Task: estimate the DFT (LDA) result for AgSbBr₄ (P2/m, monoclinic) (under 1 GPa pressure).
Answer: calculated energy band gap 0.99 eV

Q: What does AM05 give for PdPtGeSi (Pm, monoclinic)?
A: The calculated energy band gap is 0.00 eV.

Q: What does HSE06@PBE give for CsCl-type CsAu (under 1 GPa pressure)?
A: The calculated energy band gap is 1.04 eV.
Experiment gives CsAu (CsCl type, Pm-3m) at ambient pressure an optical gap of 2.6 eV (298 K).

Task: estimate the DFT-PBE result for cubic PbZrO₃.
Answer: calculated energy band gap 2.34 eV

Q: What does vdW-DF give for a nanosheet of W₂HfS₃Se₃?
A: The calculated energy band gap is 0.40 eV.

Task: estimate the rSCAN result for ordered RbTa₀.₅Nb₀.₅O₃ (Fm3̄m, cubic).
Answer: calculated energy band gap 2.05 eV

Task: estimate the PBEsol+D3 result for Sb4S3Se3 (Pmc21) (+1.2% uniaxial strain along [001]).
Answer: calculated energy band gap 0.82 eV
Experimentally, Sb4S3Se3 (alloy, Pnma) has a band gap of 1.33 eV (nanostructure, optical absorption).

Q: What does DFT-HSE06 give for InBN₂ (P6̄m2, hexagonal)?
A: The calculated energy band gap is 0.00 eV.